Computed values

According to SevenNet-l3i5 (machine-learned potential), trigonal AgTlGeBr6 (space group P312, #149) has a G_VRH of 3.14 GPa, an E_Hill of 8.74 GPa, a single-crystal elastic constant C11 of 25.23 GPa, a single-crystal elastic constant C12 of 16.23 GPa, a single-crystal elastic constant C13 of 8.62 GPa and a single-crystal elastic constant C33 of 13.92 GPa.
According to HSE06, In3BP4 (space group P-4m2) has a calculated minimum direct band gap of 1.017 eV.
At the r2SCAN+SOC level, orthorhombic GaAl3P3N (space group Amm2, #38) (remark: doubtful: the gap is so narrow that the bands may be crossed or inverted) shows a calculated energy band gap of 0.11 eV.
According to SCAN0, triclinic BaCu2TiS3Se (space group P1, #1) has a calculated energy band gap of 2.80 eV.
According to r²SCAN, Ta2Nb7 (space group C2/m) (+2% biaxial strain in the (100) plane) (remark: without LO-TO splitting) has a maximum zone-center phonon frequency (no LO-TO splitting) of 196 cm-1.
At the HSEsol level, tetragonal Ag2CdSe4 (silver cadmium selenide) (space group I41/a, #88) (at 4 GPa) (remark: doubtful: the cell's symmetry or starting geometry may have kept it from a lower structure) shows an average volume per atom of 20.9 Å^3/atom.
At the r²SCAN level, orthorhombic ScMoN3 (scandium molybdenum nitride) (space group Ama2, #40) (remark: doubtful) shows a directionally averaged lattice thermal conductivity κ_L at 300 K of 4.417 W/m-K and an isotopically pure lattice thermal conductivity κ_pure at 300 K, averaged over x, y and z of 4.438 W/m-K.
At the PBEsol level, HfRuFeSi (space group Imm2) shows an average volume per atom of 13.5 Å^3/atom.
At the SOGGA level, rhombohedral Y2InS (yttrium indium sulfide) (space group R-3m, #166) (on the lattice of Sc2InS) shows a density of states within about 0.2 eV of the Fermi energy of 0.492 states/eV per atom.
At the PET-OMAD-S (machine-learned potential) level, Zn4S3Te (space group P3m1) shows a G_VRH of 29.40 GPa, an E_Hill of 76.88 GPa, a single-crystal elastic constant C11 of 107.5 GPa, a single-crystal elastic constant C12 of 50.26 GPa, a single-crystal elastic constant C13 of 39.34 GPa and a single-crystal elastic constant C33 of 126.9 GPa.
At the PET-MAD-S 1.6+D3(BJ) (machine-learned potential) level, rhombohedral In7AlP8 (indium aluminum phosphide) (space group R3m, #160) shows a lowest ω_opt(Γ) (< 0 if imaginary) of 27.57 cm-1, a directionally averaged lattice thermal conductivity κ_L at 300 K of 33.43 W/m-K, a lattice thermal conductivity perpendicular to the c axis at 300 K of 37.23 W/m-K, a κ_L,c(300 K) of 25.84 W/m-K and an isotopically pure lattice thermal conductivity κ_pure at 300 K, averaged over x, y and z of 33.61 W/m-K.
At the HSE06 level, Ba3O2Te (space group P-3m1) shows a calculated energy band gap of 1.29 eV.
According to PBEsol, monoclinic Cd2Sn2NAs3 (space group C2, #5) has a bulk elastic modulus of 65 GPa.
According to r²SCAN, orthorhombic In3SbTe2 (space group Immm, #71) (at 0.5 GPa) (remark: without LO-TO splitting) has a maximum zone-center phonon frequency (no LO-TO splitting) of 129 cm-1.
According to optPBE-vdW, monoclinic Al3Sb2As (space group Cm, #8) has a CBM effective mass of 0.11 m0.
According to PBEsol, cotunnite-type BaH2 (remark: without LO-TO splitting) has a maximum zone-center phonon frequency (no LO-TO splitting) of 969 cm-1.
According to PET-OMAD-S (machine-learned potential), rhombohedral RbLi2SbBr6 (space group R-3, #148) has a formation energy of -1.35 eV/atom.
At the HSE06 level, monoclinic intermetallic Cu2In (space group C2/c, #15) (+2.4% biaxial strain in the (010) plane) shows an average volume per atom of 15.6 Å^3/atom.
According to HISS, rhombohedral LaAlO3 has a calculated minimum direct band gap of 6.156 eV. When LaAlO3 (R-3c) is measured, the band gap is 5.6 eV (single crystal, optical measurement).
According to PBEsol+DMFT, TaPt2Ni (space group I-4m2) has a calculated energy band gap of 0.00 eV.
At the TPSSh level, In2AlBP4 (space group Amm2) shows a calculated energy band gap of 0.89 eV.
According to PBEsol, tetragonal intermetallic Ta5Rh (space group P4/mmm, #123) has a basal-plane ρλ of 7.057 10⁻¹⁶ Ω m², a ρλ figure of merit for c-axis transport of 16.92 10⁻¹⁶ Ω m², a Voigt-Reuss-Hill Poisson ratio ν_VRH of 0.366, a polycrystalline longitudinal elastic wave velocity v_l of 4.367 km/s, a speed of sound (shear waves, polycrystal) of 2.009 km/s and a θ_D from elastic constants of 262.5 K.
According to r2SCAN+rVV10, orthorhombic MgTlInSnS4 (space group I222, #23) has an average volume per atom of 24.7 Å^3/atom.
According to HSE06, tetragonal In2AlAs2Sb (space group I-4m2, #119) has a calculated energy band gap of 0.76 eV.